ordered Hf0.5Ti0.5Au [#12] (under uniaxial strain of +2.4% in the [100] direction) was studied in HSE06, where its DOS within ~0.2 eV of E_F equals 0.312 states/eV per atom, its spin polarization near the Fermi level equals 0.32 % and its largest single-site spin moment (m_max) equals 1.304 μB.

Within MS2, TiPd [#129] (fixed TiAu cell) is found to have a DOS within ~0.2 eV of E_F of 1.184 states/eV per atom and an average electron speed at the Fermi level of 2.509 10⁵ m/s.

Sr4Al5Si [#38] was studied in rMS-RPBEl, where its DOS within ~0.2 eV of E_F equals 0.440 states/eV per atom.

Within HISS, Fe2NiB3 [R32] (on the lattice of Fe2RuB3) is found to have a DOS within ~0.2 eV of E_F of 0.290 states/eV per atom, a spin polarization near the Fermi level of -17.01 % and a largest single-site spin moment (m_max) of 2.274 μB.

tetragonal triuranium silicide was studied in HSE06 (remark: doubtful: the k-mesh, or the interpolation on it, may be too coarse), where its DOS within ~0.2 eV of E_F equals 1.032 states/eV per atom.

Within r2SCAN+SOC, SrLaRu2Pb2 [#99] (fixed SrLaRu2Ge2 cell) is found to have a DOS within ~0.2 eV of E_F of 0.853 states/eV per atom.

Within LDA, PdAuSn [#160] is found to have a DOS within ~0.2 eV of E_F of 0.407 states/eV per atom and an average electron speed at the Fermi level of 8.914 10⁵ m/s.

V5Se2 [#139] was studied in HSE12, where its DOS within ~0.2 eV of E_F equals 0.559 states/eV per atom.

MnFe2Pt2Ni5 [P4/mmm] (-0.5% uniaxial strain along [100]) was studied in PBEsol, where its DOS within ~0.2 eV of E_F equals 1.281 states/eV per atom, its spin polarization near the Fermi level equals -23.48 %, its largest single-site spin moment (m_max) equals 3.108 μB, its energy relative to the unstrained structure equals 0.231 meV/atom and its uniaxial tensile stress (negative in compression) equals -1.290 GPa.

Within mTASK, Zr6GeSi [P-6m2] is found to have a DOS within ~0.2 eV of E_F of 0.611 states/eV per atom.

ZrTa2C3 [#71] was studied in PBEsol, where its DOS within ~0.2 eV of E_F equals 0.289 states/eV per atom.

ZrTiCu [#129] was studied in LDA (VWN), where its DOS within ~0.2 eV of E_F equals 0.707 states/eV per atom.

Pt3Si [#12] ((001) in-plane biaxial strain of +1.5%) was studied in HSE06, where its DOS within ~0.2 eV of E_F equals 0.144 states/eV per atom.

Within r2SCAN, Fe7Pd [#139] is found to have a DOS within ~0.2 eV of E_F of 0.423 states/eV per atom, a spin polarization near the Fermi level of -39.32 %, a G_H of 72.53 GPa, a Young's modulus (Voigt–Reuss–Hill average) of 192.0 GPa, a second-order elastic constant C11 of 285.8 GPa and a second-order elastic constant C12 of 101.5 GPa.

MnGaO3 [#194] was studied in PBEsol, where its DOS within ~0.2 eV of E_F equals 0.252 states/eV per atom, its spin polarization near the Fermi level equals 100 % and its largest single-site spin moment (m_max) equals 3.763 μB.

MnAl6Ge2 [P-62m] (on the lattice of MnAl6Si2) was studied in PBEsol, where its DOS within ~0.2 eV of E_F equals 0.351 states/eV per atom, its G_H equals 58.62 GPa, its Young's modulus (Voigt–Reuss–Hill average) equals 149.8 GPa, its second-order elastic constant C11 equals 201.0 GPa, its second-order elastic constant C12 equals 76.39 GPa and its second-order elastic constant C13 equals 78.86 GPa.

Within mTASK, Pt4Pd5 [#139] is found to have a DOS within ~0.2 eV of E_F of 1.284 states/eV per atom.

Within r2SCAN, Ti2In3 [#83] is found to have a DOS within ~0.2 eV of E_F of 0.599 states/eV per atom, a G_H of 54.62 GPa, a Young's modulus (Voigt–Reuss–Hill average) of 137.8 GPa, a second-order elastic constant C11 of 160.5 GPa, a second-order elastic constant C12 of 64.19 GPa and a second-order elastic constant C13 of 67.87 GPa.

NbPt2SSe5 [P3m1] (at 3 GPa) was studied in r2SCAN+rVV10, where its DOS within ~0.2 eV of E_F equals 0.310 states/eV per atom.

Within PBEsol, body-centered cubic strontium (under biaxial strain of +1.5% in the (111) plane, other dimensions fixed) is found to have a DOS within ~0.2 eV of E_F of 1.227 states/eV per atom, an average electron speed at the Fermi level of 2.717 10⁵ m/s, an energy relative to the unstrained structure of 1.375 meV/atom and a ⟨σ_∥⟩ (tension positive) of 0.517 GPa.

AgScInAl [#47] (fixed MgScInAl cell) was studied in r2SCAN, where its DOS within ~0.2 eV of E_F equals 0.527 states/eV per atom and its average electron speed at the Fermi level equals 6.407 10⁵ m/s.

tetragonal BaNi2As2 [#139] was studied in AM05, where its DOS within ~0.2 eV of E_F equals 0.751 states/eV per atom.

Np3Tl [#221] was studied in r2SCAN, where its DOS within ~0.2 eV of E_F equals 1.955 states/eV per atom, its average electron speed at the Fermi level equals 1.309 10⁵ m/s, its spin polarization near the Fermi level equals 75.46 % and its largest single-site spin moment (m_max) equals 4.254 μB.

Ti2NiSi2 [#127] (fixed Ti2IrSi2 cell) was studied in LDA, where its DOS within ~0.2 eV of E_F equals 0.585 states/eV per atom.

Within v2-sregTM, Sr2Zn3Al [#187] ((11-20) in-plane biaxial strain of +2%) is found to have a DOS within ~0.2 eV of E_F of 0.657 states/eV per atom.

Within HISS, Ni8Al [#139] is found to have a DOS within ~0.2 eV of E_F of 0.188 states/eV per atom, a spin polarization near the Fermi level of 9.26 % and a largest single-site spin moment (m_max) of 0.780 μB.

Hg2SnSiAs4 [#121] was studied in SCAN, where its DOS within ~0.2 eV of E_F equals 0.112 states/eV per atom.

Ta3W2Mo3 [Imm2] (+0.5% biaxial strain in the (010) plane) was studied in r2SCAN, where its DOS within ~0.2 eV of E_F equals 0.521 states/eV per atom, its energy relative to the unstrained structure equals 0.917 meV/atom and its ⟨σ_∥⟩ (tension positive) equals 1.894 GPa.

Within PBEsol, CoNi [#51] is found to have a DOS within ~0.2 eV of E_F of 1.050 states/eV per atom, an average electron speed at the Fermi level of 2.621 10⁵ m/s, a spin polarization near the Fermi level of -71.96 %, a largest single-site spin moment (m_max) of 1.695 μB, an E_MCA (positive: easy axis, negative: easy plane) of -0.001 meV/atom and a volumetric magnetocrystalline anisotropy K_mc (positive for easy axis, negative for easy plane) of -0.009 MJ/m³. As measured, Co0.5Ni0.5 (alloy, Fm-3m) has a magnetic anisotropy constant of -0.0108 MJ/m³ (293 K, K1; composition in %). As measured, CoNi (alloy, Fm-3m) has an ordered moment of 1.8 μB (for Co, neutron diffuse scattering).

Within HSE06+D3(BJ), Zr2TiTe6 [C2/m] is found to have a DOS within ~0.2 eV of E_F of 0.206 states/eV per atom.

TiIr2 [Cmcm] was studied in HSE06, where its DOS within ~0.2 eV of E_F equals 0.723 states/eV per atom.

ordered Ta0.5Nb0.5N [#8] was studied in revTPSS, where its DOS within ~0.2 eV of E_F equals 0.261 states/eV per atom.